DFT results

| Compound | Symmetry | System | Method | Remark | Result | measured |
|---|---|---|---|---|---|---|
| LaNd2SnO | P4/mmm | +2% biaxial strain in the (001) plane | DFT-r2SCAN | - | calculated bandgap energy 0.00 eV | - |
| Cl2K | C2/m | - | DFT-r2SCAN | - | calculated smallest direct gap 2.995 eV | - |
| BiGaPt2Zr2 | I-42d | (110) in-plane biaxial strain of -1% | DFT-HSE06 | - | a-axis length 6.332 Å; unit cell dimension c 12.51 Å; mass per unit volume 11.28 g/cm^3; average distance from each atom to its closest neighbor 2.665 Å; smallest first-neighbour distance of zirconium 2.633 Å; longest Zr–neighbour distance in the first coordination sphere 3.225 Å | - |
| phi-AgIn2 | I4/mcm | ε_[001] = +0.75%, uniaxial | r2SCAN+SOC | - | average volume per atom 22.5 A^3/atom | unstrained AgIn2 (I4/mcm): volume = 22.17 Å³/atom (diffraction) |
| Si3Sr2 | Cmcm | (001) in-plane biaxial strain of -1.2% | DFT-r2SCAN | doubtful | average DOS within approximately ±0.2 eV of the Fermi level 0.480 states/eV per atom | - |
| Al6CoNi2Pt3 | Pm | - | MACE-MPA-0 (machine-learned potential) | - | frequency of the lowest Γ-point optical mode (negative values denote imaginary frequencies) 68.81 cm^-1 | - |
| MnSe | P-3m1 | - | PBEsol+DMFT | - | maximum long-time d-shell magnetic moment in the paramagnetic phase 4.753 μ_B; maximum equal-time d-shell moment 4.779 μ_B | - |
| wurtzite CdSe | P63mc | +1.2% uniaxial strain along [1-100] | DFT-HSE06 | - | mean strain normal to the load axis -0.414 % | - |
| Ag3CuAl4Te8 | P-4 | - | PET-OMat-S+D3(BJ) (machine-learned potential) | - | C44 22.53 GPa; Hill-averaged Poisson ratio 0.354; polycrystalline longitudinal sound velocity 3.667 km s⁻¹; transverse sound velocity vt of the polycrystalline aggregate 1.744 km s⁻¹; Debye temperature (elastic) 189.6 K | - |
| CHf4N | Cmmm | - | optB88-vdW | - | average DOS within approximately ±0.2 eV of the Fermi level 0.510 states/eV per atom | - |
| S2SnWY4 | P2/m | - | DFT-r2SCAN | - | enthalpy of formation -0.97 eV/atom | - |
| Fe5Pt | C2/m | NM calculation | DFT-PBEsol | - | mass per unit volume 12.14 g/cm^3; average distance from each atom to its closest neighbor 2.381 Å | - |
| Cd2S2SnTe | P3m1 | - | PET-MAD-S 1.6 (machine-learned potential) | without LO-TO splitting | highest Γ-point phonon frequency 233 cm^-1 | - |
| Cu3Ag6In2 | C2/m | on the lattice of Au3Ag6In2 | HSE12s+SOC | - | calculated bandgap energy 0.00 eV | - |
| cyclododecasulfur (S) | - | pressure: 4.5 GPa | HSEsol | - | calculated smallest direct gap 2.760 eV | - |
| Br2Cl4TeTl2 | I4/mmm | - | PET-OMat-S (machine-learned potential) | - | frequency of the lowest Γ-point optical mode (negative values denote imaginary frequencies) -49.72 cm^-1 | - |
| Pb3Te4Y | Cmmm | - | DFT-PBEsol | - | calculated bandgap energy 0.00 eV | - |
| CuO | R3m | - | MVS | - | average DOS within approximately ±0.2 eV of the Fermi level 1.148 states/eV per atom | - |
| Bi2FeO6Sr | R3 | 120° magnetic spiral | DFT-HSE06 | - | net spin moment 0.00 μB per atom | - |
| C2CaO6Sn | R-3 | under biaxial strain of +3% in the (0001) plane, other dimensions fixed | SCAN | doubtful | electron band mass 1.32 mₑ | - |
| Ga2GeN | P6_3/mmc | pressure: 12 GPa | DFT-r2SCAN | - | average volume per atom 12.7 A^3/atom | - |
| Ni4O4STe3 | I4mm | spin-polarized, FM | DFT-PBEsol | - | a-axis length 5.279 Å; unit cell dimension c 14.04 Å; mass per unit volume 6.057 g/cm^3; average distance from each atom to its closest neighbor 2.085 Å | - |
| Co3Hf2Ni4 | C2/m | (010) in-plane biaxial strain of -0.8% | DFT-r2SCAN | - | longest Ni–neighbour distance in the first coordination sphere 2.760 Å; lattice strain Δd/d0 of the (010) planes 0.696 % | - |
| C6H3I2NSe3 | P-1 | ε = +3% along [010], all other strain components zero | HSE06+D3 | doubtful: the step to a band edge, which was taken from another method's bands, may not hold here | calculated smallest direct gap 1.009 eV | - |